formula & space group & case & experiment & functional & remark & result \\
\hline
TiMoN2 & P63/mmc & - & - & PET-OMat-S (machine-learned potential) & - & volume per atom 9.9 Å^3/atom \\
Fe₂NiV₆O₁₈ & P1̄ & - & - & r2SCAN & - & maximum site-projected spin moment 3.820 Bohr magnetons \\
zincblende CdS & F4̄3m & - & CdS (P63mc): transverse speed of sound 1.79 km/s, Debye temperature 215 K (from elastic constants, low-temperature limit, T = 0); CdS (hexagonal, P63mc): Poisson's ratio 0.38 (polycrystal, 293 K); CdS (wurtzite, P63mc): longitudinal speed of sound 4.24 km/s & PBEsol & - & ν (Hill average) 0.370; polycrystalline longitudinal sound velocity 4.205 km s⁻¹; speed of sound (shear waves, polycrystal) 1.911 km s⁻¹; θD^el 219.9 K \\
IrRhCu₆ & P6̄m2 & +2.4% biaxial strain in the (0001) plane & - & PBE & - & calculated energy band gap 0.00 eV \\
La₂ScFeO₆ & P4/mmm & - & - & PET-OMat-S (machine-learned potential) & - & volume per atom 12.9 Å^3/atom \\
NaCl-type InAs & - & +1.6% biaxial strain in the (111) plane, other dimensions held & unstrained InAs (F-43m): highest zone-centre phonon 221.8 cm⁻¹ (polycrystal, 295 K, micro-Raman) & GFN1-xTB (tight binding) & without LO-TO splitting & highest optical phonon frequency at Γ 194 cm^-1 \\
ZrSiC₂ & P3m1 & - & - & r2SCAN & - & volume per atom 13.3 Å^3/atom \\
GeGa₂Te₄ & R3̄m & +3% uniaxial strain along [0001], other dimensions held & - & rev-vdW-DF2 & - & nearest-neighbor distance averaged over all atoms 2.819 Å; shortest Ga–X distance (X in the first shell) 2.742 Å; distance from Ga to its farthest first-shell neighbor 3.084 Å \\